Simulation summary

crystal & symmetry & system & functional & remark & result & experiment \\
\hline
Zn$_5$S$_3$Se$_2$ & Cm, No. 8 & neutral sulfur vacancy ($\mathrm{V_{S}}$) (site 3 of 3), 30 atoms/cell & HSE06@PBE & - & computed width of the largest electronic gap close to E$_F$ 2.271 eV; computed gap between the highest occupied and lowest unoccupied levels 2.271 eV & - \\
rutile MnF2 & P42/mnm & neutral F vacancy, 24-atom cell & r2SCAN+rVV10 & - & computed width of the largest electronic gap close to E$_F$ 0.917 eV; computed gap between the highest occupied and lowest unoccupied levels 0.730 eV & undoped MnF2 (rutile, P42/mnm): band gap 9.0 eV \\
wurtzite silicon carbide & - & indium on the silicon site ($\mathrm{In_{Si}}$), 1 out of 18 & HSE06 & - & computed width of the largest electronic gap close to E$_F$ 2.944 eV; computed gap between the highest occupied and lowest unoccupied levels 0.000 eV & undoped SiC (2H, P63mc): band gap 3.2 eV \\
chalcopyrite cadmium germanium arsenide & I-42d, No. 122 & neutral germanium-on-arsenic antisite ($\mathrm{Ge_{As}}$), 32 atoms/cell & LDA & - & computed width of the largest electronic gap close to E$_F$ 0.201 eV; computed gap between the highest occupied and lowest unoccupied levels 0.000 eV & undoped CdGeAs2 (chalcopyrite, I-42d): band gap 0.53 eV (298 K) \\
spinel Ge$_2$SiN$_4$ & - & - & HSE06@PBE & - & computed width of the largest electronic gap close to E$_F$ 2.940 eV; computed gap between the highest occupied and lowest unoccupied levels 2.940 eV & - \\
Sn$_3$GeO$_8$ & Cmmm, No. 65 & - & HSE06@PBE & - & computed width of the largest electronic gap close to E$_F$ 2.691 eV; computed gap between the highest occupied and lowest unoccupied levels 2.691 eV & - \\
InGaSeTe & R3m, No. 160 & at a (0001) biaxial strain of +1%, indices referred to the ordered structure's axes & HSE06 & - & computed width of the largest electronic gap close to E$_F$ 0.425 eV; computed gap between the highest occupied and lowest unoccupied levels 0.425 eV & - \\
Zn3SSe2 & P3m1 & neutral Cu interstitial, 24-atom cell & rev-vdW-DF2 & - & computed width of the largest electronic gap close to E$_F$ 0.778 eV; computed gap between the highest occupied and lowest unoccupied levels 0.000 eV & - \\
ZrGeO4 & I-4m2 & Nb substituting for Zr, 1 in 5 & r2SCAN & - & computed width of the largest electronic gap close to E$_F$ 3.591 eV; computed gap between the highest occupied and lowest unoccupied levels 0.000 eV & - \\
cadmium indium sulfide & I4$_1$/amd, No. 141 & - & r2SCAN+D4 & - & computed width of the largest electronic gap close to E$_F$ 1.600 eV; computed gap between the highest occupied and lowest unoccupied levels 1.600 eV & CdIn2S4 (thiospinel, Fd-3m): band gap 2.3 eV (powder, UV-vis/NIR diffuse reflectance) \\
cotunnite (lead chloride) & Pnma, No. 62 & neutral lead vacancy ($\mathrm{V_{Pb}}$), 24 atoms/cell & PBE0 & - & computed width of the largest electronic gap close to E$_F$ 4.115 eV; computed gap between the highest occupied and lowest unoccupied levels 4.115 eV & undoped PbCl2 (orthorhombic, Pnma): band gap 4.88 eV (298 K) \\
As2S3 & - & neutral S vacancy (site 2 of 2) in a sheet, 30-atom cell & PBE & - & computed width of the largest electronic gap close to E$_F$ 1.906 eV; computed gap between the highest occupied and lowest unoccupied levels 1.906 eV & - \\
Li3AgBe4P4 & I4mm & - & PBE0 & - & computed width of the largest electronic gap close to E$_F$ 2.240 eV; computed gap between the highest occupied and lowest unoccupied levels 2.240 eV & - \\
MgZnO$_2$ & P3m1, No. 156 & neutral magnesium vacancy ($\mathrm{V_{Mg}}$) (site 3 of 3), 36 atoms/cell & r2SCAN & - & computed width of the largest electronic gap close to E$_F$ 2.261 eV; computed gap between the highest occupied and lowest unoccupied levels 0.000 eV & MgZnO2 (alloy, P63mc): band gap 4.5 eV (film) \\
Zn2TiO4 & P4122 & Ga substituting for Zn (4-fold site), 1 in 8 & HSE06 & doubtful & computed width of the largest electronic gap close to E$_F$ 2.884 eV; M$_{tot}$ per cell 0.998 μ_B; largest atomic spin magnetic moment 0.437 μ_B & undoped Zn2TiO4 (cubic inverse spinel, Fd-3m): optical gap 3.44 eV (direct Tauc plot, phase assigned within multiphase powder, diffuse reflectance Tauc plot) \\
InGa3S6 & R3 & - & PBE0@PBE & - & computed width of the largest electronic gap close to E$_F$ 1.812 eV; computed gap between the highest occupied and lowest unoccupied levels 1.812 eV & - \\